KNa4Bi in No. 164
functional: a learned potential, on a structure that the potential relaxed and DFT didn't
volume after relaxation with a machine-learning interatomic potential instead of DFT: 33.81 Å^3/atom
MLFF formation energy E_form of the MLFF-optimised structure without DFT re-optimisation: -0.206 eV/atom
machine-learned force field energy above the hull of competing phases (MLFF-optimised geometry, not optimised by DFT): 111 meV/atom

GdGe3Te4 in No. 221
functional: a learned potential, on a structure that the potential relaxed and DFT didn't
volume after relaxation with a machine-learning interatomic potential instead of DFT: 27.80 Å^3/atom
MLFF formation energy E_form of the MLFF-optimised structure without DFT re-optimisation: -0.405 eV/atom
machine-learned force field energy above the hull of competing phases (MLFF-optimised geometry, not optimised by DFT): 153 meV/atom

BaCa2F6 in No. 71
functional: a learned potential, on a structure that the potential relaxed and DFT didn't
volume after relaxation with a machine-learning interatomic potential instead of DFT: 15.31 Å^3/atom
MLFF formation energy E_form of the MLFF-optimised structure without DFT re-optimisation: -4.190 eV/atom
machine-learned force field energy above the hull of competing phases (MLFF-optimised geometry, not optimised by DFT): 53 meV/atom

Sr3Mn2Re2O12 in No. 4
functional: a learned potential, on a structure that the potential relaxed and DFT didn't
volume after relaxation with a machine-learning interatomic potential instead of DFT: 13.13 Å^3/atom
MLFF formation energy E_form of the MLFF-optimised structure without DFT re-optimisation: -2.363 eV/atom
machine-learned force field energy above the hull of competing phases (MLFF-optimised geometry, not optimised by DFT): 9 meV/atom

La2Hg in No. 139
functional: a learned potential, on a structure that the potential relaxed and DFT didn't
volume after relaxation with a machine-learning interatomic potential instead of DFT: 31.55 Å^3/atom
MLFF formation energy E_form of the MLFF-optimised structure without DFT re-optimisation: -0.388 eV/atom
machine-learned force field energy above the hull of competing phases (MLFF-optimised geometry, not optimised by DFT): 35 meV/atom

V2TcSi in Ama2
functional: a learned potential, on a structure that the potential relaxed and DFT didn't
volume after relaxation with a machine-learning interatomic potential instead of DFT: 12.94 Å^3/atom
MLFF formation energy E_form of the MLFF-optimised structure without DFT re-optimisation: -0.582 eV/atom
machine-learned force field energy above the hull of competing phases (MLFF-optimised geometry, not optimised by DFT): -27 meV/atom

Pd6In5 in No. 156
functional: a learned potential, on a structure that the potential relaxed and DFT didn't
volume after relaxation with a machine-learning interatomic potential instead of DFT: 17.62 Å^3/atom
MLFF formation energy E_form of the MLFF-optimised structure without DFT re-optimisation: -0.575 eV/atom
machine-learned force field energy above the hull of competing phases (MLFF-optimised geometry, not optimised by DFT): 59 meV/atom

Pb2MnNbO6 in Cm
functional: a learned potential, on a structure that the potential relaxed and DFT didn't
volume after relaxation with a machine-learning interatomic potential instead of DFT: 12.82 Å^3/atom
MLFF formation energy E_form of the MLFF-optimised structure without DFT re-optimisation: -1.990 eV/atom
machine-learned force field energy above the hull of competing phases (MLFF-optimised geometry, not optimised by DFT): 31 meV/atom

Sc2In in No. 65
functional: a learned potential, on a structure that the potential relaxed and DFT didn't
volume after relaxation with a machine-learning interatomic potential instead of DFT: 22.80 Å^3/atom
MLFF formation energy E_form of the MLFF-optimised structure without DFT re-optimisation: -0.356 eV/atom
machine-learned force field energy above the hull of competing phases (MLFF-optimised geometry, not optimised by DFT): 83 meV/atom

Cs2Tl2Al3F13 in No. 10
functional: a learned potential, on a structure that the potential relaxed and DFT didn't
volume after relaxation with a machine-learning interatomic potential instead of DFT: 16.65 Å^3/atom
MLFF formation energy E_form of the MLFF-optimised structure without DFT re-optimisation: -3.339 eV/atom
machine-learned force field energy above the hull of competing phases (MLFF-optimised geometry, not optimised by DFT): 27 meV/atom

RbLi3TiO4 in No. 2
functional: a learned potential, on a structure that the potential relaxed and DFT didn't
volume after relaxation with a machine-learning interatomic potential instead of DFT: 11.22 Å^3/atom
MLFF formation energy E_form of the MLFF-optimised structure without DFT re-optimisation: -2.526 eV/atom
machine-learned force field energy above the hull of competing phases (MLFF-optimised geometry, not optimised by DFT): 18 meV/atom

CuFe2O4 in No. 122
functional: a learned potential, on a structure that the potential relaxed and DFT didn't
volume after relaxation with a machine-learning interatomic potential instead of DFT: 11.53 Å^3/atom
MLFF formation energy E_form of the MLFF-optimised structure without DFT re-optimisation: -1.326 eV/atom
machine-learned force field energy above the hull of competing phases (MLFF-optimised geometry, not optimised by DFT): 144 meV/atom
lab value: CuFe2O4 (phase not stated): formation enthalpy = -966.5 kJ/mol, or -1.431 eV/atom (298 K)

LiNiCuSn in F-43m
functional: a learned potential, on a structure that the potential relaxed and DFT didn't
volume after relaxation with a machine-learning interatomic potential instead of DFT: 13.74 Å^3/atom
MLFF formation energy E_form of the MLFF-optimised structure without DFT re-optimisation: -0.248 eV/atom
machine-learned force field energy above the hull of competing phases (MLFF-optimised geometry, not optimised by DFT): 40 meV/atom

Na4VO4 in No. 82
functional: a learned potential, on a structure that the potential relaxed and DFT didn't
volume after relaxation with a machine-learning interatomic potential instead of DFT: 17.95 Å^3/atom
MLFF formation energy E_form of the MLFF-optimised structure without DFT re-optimisation: -1.898 eV/atom
machine-learned force field energy above the hull of competing phases (MLFF-optimised geometry, not optimised by DFT): 165 meV/atom

Li4CoCuSi3 in No. 156
functional: a learned potential, on a structure that the potential relaxed and DFT didn't
volume after relaxation with a machine-learning interatomic potential instead of DFT: 11.79 Å^3/atom
MLFF formation energy E_form of the MLFF-optimised structure without DFT re-optimisation: -0.261 eV/atom
machine-learned force field energy above the hull of competing phases (MLFF-optimised geometry, not optimised by DFT): 62 meV/atom

MnV2O5 in No. 63
functional: a learned potential, on a structure that the potential relaxed and DFT didn't
volume after relaxation with a machine-learning interatomic potential instead of DFT: 11.37 Å^3/atom
MLFF formation energy E_form of the MLFF-optimised structure without DFT re-optimisation: -2.395 eV/atom
machine-learned force field energy above the hull of competing phases (MLFF-optimised geometry, not optimised by DFT): 33 meV/atom

Rh3Be3Si in No. 148
functional: a learned potential, on a structure that the potential relaxed and DFT didn't
volume after relaxation with a machine-learning interatomic potential instead of DFT: 10.73 Å^3/atom
MLFF formation energy E_form of the MLFF-optimised structure without DFT re-optimisation: -0.634 eV/atom
machine-learned force field energy above the hull of competing phases (MLFF-optimised geometry, not optimised by DFT): 114 meV/atom

LiCuAuGe in No. 216
functional: a learned potential, on a structure that the potential relaxed and DFT didn't
volume after relaxation with a machine-learning interatomic potential instead of DFT: 14.03 Å^3/atom
MLFF formation energy E_form of the MLFF-optimised structure without DFT re-optimisation: -0.216 eV/atom
machine-learned force field energy above the hull of competing phases (MLFF-optimised geometry, not optimised by DFT): 48 meV/atom

Ca2MnVO6 in No. 11
functional: a learned potential, on a structure that the potential relaxed and DFT didn't
volume after relaxation with a machine-learning interatomic potential instead of DFT: 14.31 Å^3/atom
MLFF formation energy E_form of the MLFF-optimised structure without DFT re-optimisation: -2.722 eV/atom
machine-learned force field energy above the hull of competing phases (MLFF-optimised geometry, not optimised by DFT): 111 meV/atom

Cr2O5 in C2/c
functional: a learned potential, on a structure that the potential relaxed and DFT didn't
volume after relaxation with a machine-learning interatomic potential instead of DFT: 12.18 Å^3/atom
MLFF formation energy E_form of the MLFF-optimised structure without DFT re-optimisation: -1.668 eV/atom
machine-learned force field energy above the hull of competing phases (MLFF-optimised geometry, not optimised by DFT): 55 meV/atom

LiNbN2 in No. 194
functional: a learned potential, on a structure that the potential relaxed and DFT didn't
volume after relaxation with a machine-learning interatomic potential instead of DFT: 10.47 Å^3/atom
MLFF formation energy E_form of the MLFF-optimised structure without DFT re-optimisation: -0.937 eV/atom
machine-learned force field energy above the hull of competing phases (MLFF-optimised geometry, not optimised by DFT): 65 meV/atom

MnNiBeAl in No. 216
functional: a learned potential, on a structure that the potential relaxed and DFT didn't
volume after relaxation with a machine-learning interatomic potential instead of DFT: 11.58 Å^3/atom
MLFF formation energy E_form of the MLFF-optimised structure without DFT re-optimisation: -0.262 eV/atom
machine-learned force field energy above the hull of competing phases (MLFF-optimised geometry, not optimised by DFT): 158 meV/atom

BaLaGaO4 in Cmcm
functional: a learned potential, on a structure that the potential relaxed and DFT didn't
volume after relaxation with a machine-learning interatomic potential instead of DFT: 14.01 Å^3/atom
MLFF formation energy E_form of the MLFF-optimised structure without DFT re-optimisation: -3.033 eV/atom
machine-learned force field energy above the hull of competing phases (MLFF-optimised geometry, not optimised by DFT): 87 meV/atom
lab value: BaLaGaO4 (P212121): volume = 15.42 Å³/atom (diffraction)

Sc2P3 in No. 220
functional: a learned potential, on a structure that the potential relaxed and DFT didn't
volume after relaxation with a machine-learning interatomic potential instead of DFT: 18.25 Å^3/atom
MLFF formation energy E_form of the MLFF-optimised structure without DFT re-optimisation: -0.899 eV/atom
machine-learned force field energy above the hull of competing phases (MLFF-optimised geometry, not optimised by DFT): 409 meV/atom

BiNiReO6 in P21
functional: a learned potential, on a structure that the potential relaxed and DFT didn't
volume after relaxation with a machine-learning interatomic potential instead of DFT: 12.45 Å^3/atom
MLFF formation energy E_form of the MLFF-optimised structure without DFT re-optimisation: -1.398 eV/atom
machine-learned force field energy above the hull of competing phases (MLFF-optimised geometry, not optimised by DFT): 44 meV/atom

KCuFe2S4 in No. 8
functional: a learned potential, on a structure that the potential relaxed and DFT didn't
volume after relaxation with a machine-learning interatomic potential instead of DFT: 24.84 Å^3/atom
MLFF formation energy E_form of the MLFF-optimised structure without DFT re-optimisation: -0.617 eV/atom
machine-learned force field energy above the hull of competing phases (MLFF-optimised geometry, not optimised by DFT): 114 meV/atom

Fe4SbS3 in P4mm
functional: a learned potential, on a structure that the potential relaxed and DFT didn't
volume after relaxation with a machine-learning interatomic potential instead of DFT: 17.99 Å^3/atom
MLFF formation energy E_form of the MLFF-optimised structure without DFT re-optimisation: -0.250 eV/atom
machine-learned force field energy above the hull of competing phases (MLFF-optimised geometry, not optimised by DFT): 142 meV/atom

Fe2TiSi in No. 123
functional: a learned potential, on a structure that the potential relaxed and DFT didn't
volume after relaxation with a machine-learning interatomic potential instead of DFT: 11.48 Å^3/atom
MLFF formation energy E_form of the MLFF-optimised structure without DFT re-optimisation: -0.477 eV/atom
machine-learned force field energy above the hull of competing phases (MLFF-optimised geometry, not optimised by DFT): 105 meV/atom

Nb2IrC in P63/mmc
functional: a learned potential, on a structure that the potential relaxed and DFT didn't
volume after relaxation with a machine-learning interatomic potential instead of DFT: 13.75 Å^3/atom
MLFF formation energy E_form of the MLFF-optimised structure without DFT re-optimisation: -0.533 eV/atom
machine-learned force field energy above the hull of competing phases (MLFF-optimised geometry, not optimised by DFT): 138 meV/atom

LiMo2Ge4 in No. 139
functional: a learned potential, on a structure that the potential relaxed and DFT didn't
volume after relaxation with a machine-learning interatomic potential instead of DFT: 14.83 Å^3/atom
MLFF formation energy E_form of the MLFF-optimised structure without DFT re-optimisation: -0.106 eV/atom
machine-learned force field energy above the hull of competing phases (MLFF-optimised geometry, not optimised by DFT): 119 meV/atom

MgCoN in No. 62
functional: a learned potential, on a structure that the potential relaxed and DFT didn't
volume after relaxation with a machine-learning interatomic potential instead of DFT: 10.75 Å^3/atom
MLFF formation energy E_form of the MLFF-optimised structure without DFT re-optimisation: -0.217 eV/atom
machine-learned force field energy above the hull of competing phases (MLFF-optimised geometry, not optimised by DFT): 289 meV/atom

GaAlB2S6 in P1
functional: a learned potential, on a structure that the potential relaxed and DFT didn't
volume after relaxation with a machine-learning interatomic potential instead of DFT: 16.80 Å^3/atom
MLFF formation energy E_form of the MLFF-optimised structure without DFT re-optimisation: -0.753 eV/atom
machine-learned force field energy above the hull of competing phases (MLFF-optimised geometry, not optimised by DFT): 53 meV/atom